Calculated properties

KMo5O13 (P21) | r²SCAN+U | volume: 13.3 Å³ per atom [lab value: KMo5O13 (Cmcm): volume 13.10 Å³/atom (293 K, diffraction)]
AcCsTe4 (P4/nbm) | r²SCAN+rVV10 | volume: 40.9 Å³ per atom
Ag3Au2Ba3 (Cmcm) | r²SCAN | volume: 31.0 Å³ per atom
KNa5Se3 (Cmcm) | r²SCAN+rVV10 | volume: 26.6 Å³ per atom